Simulation summary

r²SCAN run on In₂Ni [I4/mcm, #140], (101) surface, 4.2 Å slab (remark: doubtful: it includes the strain energy of another functional's geometry) finished: surface energy = 0.8 J/m2
RPBE run on Zn3SSe2 [P63mc], (10-10) surface, 10.3 Å film finished: surface energy = 0.3 J/m2
r2SCAN+D3(BJ) run on portlandite CaH₂O₂, free-standing 2D crystal, 3 layers thick finished: CBM depth below vacuum = 0.7 eV
MACE-MPA-0 (machine-learned potential) run on RbCs₅Cl₆ [P-3m1, #164], I substituting for Cl (site 3 of 3), 1-in-18 replacement finished: substitutional energy = 0.9 eV
GGA-PBEsol run on Al₃As₂Sb [P3m1, #156], Ge substituting for Sb, 1-in-4 replacement (remark: doubtful) finished: net μ_spin per cell = 0.499 μB, maximum spin magnetic moment on a single atom = 0.070 μB
GGA-PBE run on AlInCdO₄ [R3m, #160], (11-20) surface, 8.4 Å slab finished: surface energy = 0.8 J/m2
PBE+D3(BJ) run on calcium hydride bromide (CaHBr) [P4/nmm, #129], free-standing 2D crystal, 2 layers thick finished: CBM depth below vacuum = 2.7 eV
GGA-PBE run on RuCo [P2/m], (001) surface, 19.1 Å film (remark: doubtful) finished: net spin moment = 0.5 μB/atom
PET-OMAD-S (machine-learned potential) run on Pd₂GeSi [Pmc2₁, #26] finished: G_VRH = 52.24 GPa, Hill Young's modulus E_H = 140.1 GPa
PET-OMat-S (machine-learned potential) run on In₂GaSc₃N₆ [Pm, #6] finished: formation energy = -0.9 eV/atom
SevenNet-0 (machine-learned potential) run on BeAuSb [P6₃mc, #186] (remark: doubtful: it relaxed to a cell whose proportions differ from the given one's by over 8%) finished: formation energy = 0.0 eV/atom
Stillinger-Weber (force field) run on Cd5S4Se [R3m], (11-20) surface, 8.5 Å film finished: surface energy = 0.9 J/m2
r²SCAN run on niobium diselenide (NbSe₂) [P6₃/mmc, #194], free-standing 2D crystal, 1 monolayer finished: work function = 5.6 eV; vs experiment: NbSe2 (P63/mmc): work function = 5.9 eV
r2SCAN+D3(BJ) run on α-bismuth(III) selenide, free-standing 2D crystal, 2 layers thick finished: CBM depth below vacuum = 5.0 eV
GGA-PBEsol run on TiZrSe₂S₂ [Cmmm, #65] finished: density of states within about 0.4 eV of the Fermi energy = 0.223 states/eV per atom
r²SCAN run on TaTiSi₂ [Immm, #71] (remark: doubtful: it includes the strain energy of another functional's geometry) finished: formation energy = -0.4 eV/atom
PW91 run on ZnMgO₂ [P4/mmm, #123] finished: G_VRH = 90.23 GPa, Hill Young's modulus E_H = 228.3 GPa, VRH Poisson's ratio = 0.265, polycrystalline longitudinal sound velocity = 7.416 km/s, polycrystalline transverse sound velocity = 4.193 km/s, θ_D^el = 647.9 K
PW91 run on Pt₂SSe₂Te [P3m1, #156], free-standing 2D crystal, 2 layers thick (remark: doubtful) finished: work function = 5.1 eV
r²SCAN run on Ni2In3 [P-3m1], Sn substituting for In (6-fold site), 1 in 18 finished: density of states within about 0.4 eV of the Fermi energy = 0.327 states/eV per atom
GGA-PBEsol run on AlB₂N₂P [Imm2, #44], (100) surface, 3.8 Å slab finished: mean nearest-neighbour distance = 1.528 angstrom, film thickness measured between the outermost atomic centers = 3.650 angstrom, minimum nearest-neighbour distance = 1.316 angstrom
GGA-PBEsol run on MnNi2Al [Fm-3m], (110) surface, 4.0 Å film finished: work function = 4.6 eV
GGA-PBEsol run on rhombohedral sodium niobium oxide [R3c, #161] finished: theoretical minimum direct band gap = 2.726 eV; vs experiment: NaNbO3 (Pbcm): smallest direct gap = 4.45 eV (295 K, spectroscopic ellipsometry)
HSE06@PBE run on Li₂Rb₂SeS [P2₁/m, #11] finished: theoretical largest eigenvalue gap in the neighborhood of the Fermi level = 3.464 eV, theoretical energy gap between occupied and unoccupied states = 3.464 eV
HSE06@PBE run on wurtzite germanium carbide finished: theoretical largest eigenvalue gap in the neighborhood of the Fermi level = 3.176 eV, theoretical energy gap between occupied and unoccupied states = 3.176 eV
GGA-PBE run on NbV2Si6 [C222], (001) surface, 6.5 Å film finished: density of states within about 0.2 eV of the Fermi energy = 0.972 states/eV per atom
PBE+D3(BJ) run on TiSeTe [P-3m1, #164], neutral Ti vacancy, (0001) biaxial strain ε = +1% (indexed on the ordered crystal's axes), 24 atoms per cell, elemental reference states finished: defect formation enthalpy ΔH_f = 3.6 eV
MACE-MPA-0+D3(BJ) (machine-learned potential) run on Cd₅ZnMg₂O₈ [Pm, #6] finished: volume per atom = 15 Å3/atom
GGA-PBEsol run on Hf₂Al₈ZnMgN₁₂ [Cm, #8] finished: formation energy = -1.4 eV/atom
GGA-PBE run on MoTaS₄ [Pmmn, #59] (remark: doubtful) finished: density of states within about 0.4 eV of the Fermi energy = 0.422 states/eV per atom
HSE06@PBE run on InAlN₂ [P4/mmm, #123], (110) surface, 6.6 Å slab finished: IP = 4.3 eV
r2SCAN+D3(BJ) run on bismuth(III) telluride (Bi₂Te₃) [R-3m, #166] finished: theoretical minimum direct band gap = 0.456 eV; vs experiment: smallest direct gap = 0.18 eV
GGA-PBEsol run on orthorhombic NiGe [Pnma], (100) surface, 5.3 Å film finished: density of states within about 0.2 eV of the Fermi energy = 0.628 states/eV per atom